Compound, Space group, System, Theory, Remark, Electron work function [eV], experiment
zinc-blende GaBi(110) surface, F-43m, 13.4 Å film, PBEsol, -, 4.1, -
trigonal SnSeTe(11-20) surface, P3m1, 4.1 Å film, PBE, -, 4.5, -
B20 AuBe(001) surface, -, 7.0 Å film, PBE+SOC, -, 4.8, -
BeGeAs2, R3m, "(11-20) surface, 5.7 Å film", WC, -, 5.3, -
trigonal NbWC(11-20) surface, P3m1, 4.6 Å film, PBEsol, -, 3.8, -
orthorhombic MnCoB4(110) surface, Pmm2, 9.4 Å film, r2SCAN, -, 5.2, -
rutile VO2(100) surface, P42/mnm, 11.3 Å film, PBEsol, -, 5.7, VO2 (P21/c): work function = 4.81 eV
hexagonal AlB2(11-20) surface, P6/mmm, 10.5 Å film, PBE, -, 4.7, -
Pt2Si, P-62m, "(10-10) surface, 11.2 Å film", LDA, -, 5.2, Pt2Si (I4/mmm): work function = 5.17 eV (photoemission in ultrahigh vacuum)
monoclinic MnFe6(100) surface, C2/m, 8.9 Å film, PBEsol, -, 3.9, -
beta-Sn3N4(0001) surface, P63/m, 8.7 Å film, PBE, -, 5.7, -
cubic CaB6(110) surface, Pm-3m, 11.7 Å film, LDA, -, 5.3, CaB6 (Pm-3m): work function = 2.86 eV (thermionic emitter)
beta-tin Si, I41/amd, "(001) surface, 4.6 Å film", r2SCAN, -, 4.0, "Si (Fd-3m): work function = 4.85 eV (single crystal, (001) face, 2x1 reconstructed clean surface)"
MnCo, P-6m2, "(11-20) surface, 3.7 Å film", WC, doubtful, 4.3, -
monoclinic IrCoGeSi(100) surface, P21, 4.7 Å film, PBE, -, 4.6, -
GaAl, Aem2, "(100) surface, 4.6 Å film", LDA, -, 4.4, -
orthorhombic NiCuAl2(100) surface, Imm2, 6.9 Å film, PBEsol, -, 4.4, -
tetragonal LiFeP(100) surface, P4/nmm, 5.5 Å film, LDA, doubtful, 4.5, -
Ti2PtAu, P4/mmm, "(110) surface, 4.0 Å film", PBEsol, -, 4.2, -
orthorhombic Sr2Pt2Cd(100) surface, Immm, 4.5 Å film, PBEsol, -, 3.2, -
monoclinic MoRuGe2(100) surface, P21, 9.8 Å film, PBE, -, 4.4, -
orthorhombic TiCrO4(010) surface, Cmmm, 13.0 Å film, WC, -, 6.0, -
L21 ScAu2In(110) surface, -, 7.1 Å film, r2SCAN, -, 4.2, -
WZrSi2, -, "slab model of the (010) surface, about 10 Å thick (on the ordered crystal's own axes), with Hf for the outermost Zr", revPBE, -, 3.3, -
half-Heusler TaFeSb(110) surface, -, 10.4 Å film, WC, -, 4.3, -
orthorhombic Ta2CSe(010) surface, Imm2, 9.7 Å film, r2SCAN, -, 4.6, -
rhombohedral B2NP(11-20) surface, R3m, 10.2 Å film, PBEsol, -, 4.8, -
rhombohedral NiPt(10-10) surface, R-3m, 3.9 Å film, PBEsol, -, 5.3, -
rammelsbergite (NiAs2), -, "(010) face, 14.4 Å film", PBEsol, -, 4.9, -
rhombohedral Li2AgGe(0001) surface, R-3m, 14.4 Å film, PBE, -, 2.8, -
PtNiAl2, I4/mmm, "(100) surface, 6.2 Å film", LDA, -, 4.9, -
rhombohedral Sn2SbCl(11-20) surface, R-3m, 6.7 Å film, WC, -, 4.1, -